Eu2Na4SiAs4 (space group Cc, monoclinic) by PBE+U -> maximum local spin moment 6.750 μB
VWZr2N4 (space group Cm, monoclinic) by DFT (PBEsol) -> calculated bandgap energy 0.00 eV
MoTi (space group Pm-3m, cubic) by SevenNet-0 (machine-learned potential) -> GH 35.09 GPa, E_VRH 99.25 GPa, C11 250.1 GPa, C12 163.8 GPa, C44 30.55 GPa, ν_VRH 0.414
Re2Sn2S7Se (space group Pm, monoclinic) by DFT-LDA -> calculated bandgap energy 0.00 eV
HfZr3O8 (space group P-42m) by DFT (PBEsol) (remark: without LO-TO splitting) -> highest phonon wavenumber at q = 0 (without LO–TO splitting) 707 cm⁻¹
MoS2, sheet, uniaxially strained in-plane by +1.5%, normal to a shortest lattice vector by DFT (PBE) -> average nearest-neighbour interatomic distance 2.412 Å, out-of-plane distance between the outermost atoms 3.113 Å, shortest S–neighbor distance in the first coordination shell 2.412 Å, longest S bond length in the first coordination shell 2.425 Å, in-plane strain perpendicular to the loading direction -0.348 %
PdNiLi4As4 (space group C2/m, monoclinic), +0.5% (001) biaxial strain by DFT (PBEsol) -> V/N 17.2 A^3/atom
NbTaAl2O8 (space group Cm, monoclinic), -3% strain applied along the [010] axis by SevenNet-l3i5 (machine-learned potential) -> ΔE vs. the undeformed cell 8.596 meV per atom, σ_uniaxial (tensile > 0) -7.514 GPa
Al3Pt2 (space group P-3m1, trigonal) by SCAN -> V/N 15.6 A^3/atom
Al3NiPtCu (space group Amm2, orthorhombic) by DFT (r2SCAN) -> E_form -0.66 eV/atom
CuNa2F4 (space group P21/c, monoclinic) by SCAN (remark: doubtful) -> electron band mass 5.82 m₀
InN (space group F-43m, cubic) by GFN1-xTB (tight binding) (remark: without LO-TO splitting) -> highest phonon wavenumber at q = 0 (without LO–TO splitting) 425 cm⁻¹ [experimental value: InN (F-43m): highest zone-centre phonon = 457 cm⁻¹ (film, Raman scattering)]
fcc Ni by LDA (VWN) -> D(E) averaged from about 0.2 eV below to about 0.2 eV above EF 1.775 states/eV per atom, mean Fermi speed 2.702 10⁵ m/s, spin polarization near the Fermi level -79.51 %, maximum local spin moment 0.636 μB [experimental value: ordered moment = 0.62 μB (for Ni, neutron scattering)]
Zn7S6Se (space group R3m, rhombohedral) by SevenNet-l3i5 (machine-learned potential) -> V/N 20.7 A^3/atom
Mn2La3O7 (space group Cmcm, orthorhombic) by PBE+U -> maximum local spin moment 4.280 μB
HfWO5 (space group Pmn21), at 8 GPa by DFT (r2SCAN) -> longest W bond length in the first coordination shell 2.097 Å, volumetric change -4.063 %
Cs2Ca2Cl3Br3 (space group Pmm2) by PET-MAD-S 1.6+D3(BJ) (machine-learned potential) -> lowest optical phonon frequency at Γ (imaginary shown as negative) -39.78 cm⁻¹
low cristobalite (SiO2), -1% strain applied along the [001] axis by GLLB-SC -> calculated minimum direct energy gap 9.734 eV [experimental value: unstrained SiO2 (P42/mnm): optical gap = 8.75 eV (single crystal, 290 K, optical absorption threshold)]
cubic perovskite TiBaO3, +1.5% (110) biaxial strain by CHGNet 0.3.0 (machine-learned potential) -> V/N 13.4 A^3/atom [experimental value: unstrained TiBaO3 (Pm-3m): volume = 12.87 Å³/atom (diffraction)]
HfSiC2 (space group R3m, rhombohedral) by PBE0 -> calculated minimum direct energy gap 2.749 eV
Nb8C3N5 (space group Pmmm, orthorhombic), +1.5% (001) biaxial strain by PET-MAD-S 1.6 (machine-learned potential) -> V/N 11.2 A^3/atom
kesterite SnZnCu2S4, -2.4% (001) biaxial strain by DFT (r2SCAN) -> calculated bandgap energy 0.56 eV
GeSb2Te4, sheet, uniaxially strained in-plane by -0.5%, normal to a shortest lattice vector by DFT (PBEsol) -> ΔE vs. the undeformed cell 0.190 meV per atom, σ2D (uniaxial, tensile positive) -0.443 N/m
HgCdS2 (space group P3m1, trigonal), -1.2% (10-10) biaxial strain by Stillinger-Weber (force field) (remark: without LO-TO splitting) -> highest phonon wavenumber at q = 0 (without LO–TO splitting) 375 cm⁻¹
GaSb (space group P4/mmm, tetragonal) by DFT (r2SCAN) -> D(E) averaged from about 0.2 eV below to about 0.2 eV above EF 0.491 states/eV per atom, mean Fermi speed 10.09 10⁵ m/s
AlB4N5 (space group Fmm2, orthorhombic) by DFT-LDA (remark: doubtful) -> hole effective mass (harmonic mean over directions) 2.692 m₀
CuNi3Sn2Bi (space group Cm) by revTPSS -> D(E) averaged from about 0.2 eV below to about 0.2 eV above EF 0.501 states/eV per atom
orthorhombic perovskite NbKO3, shear strain of +1.5% between the [001] and [010] directions by PBE0@PBE -> calculated bandgap energy 4.66 eV
Ba5P4 (space group Pnma, orthorhombic), [001] axis strained by +1.6%, remaining dimensions unchanged by B3LYP -> calculated bandgap energy 2.26 eV
Pb3Ge2Si (space group P3m1, trigonal) by DFT (PBEsol) (remark: doubtful: it includes the strain energy of another functional's geometry) -> E_form 0.36 eV/atom
Sn2S2SeTe (space group P3m1, trigonal), -1% (0001) biaxial strain by PBE+D3 -> D(E) averaged from about 0.2 eV below to about 0.2 eV above EF 0.249 states/eV per atom, ΔE vs. the undeformed cell 1.881 meV per atom, average in-plane stress (σxx + σyy)/2 (tensile > 0) -1.062 GPa
Ga3AlSb4 (space group P-43m, cubic), -2.4% strain applied along the [111] axis by DFT (PBEsol) (remark: doubtful: the gap is so narrow that the bands may be crossed or inverted) -> calculated minimum direct energy gap 0.137 eV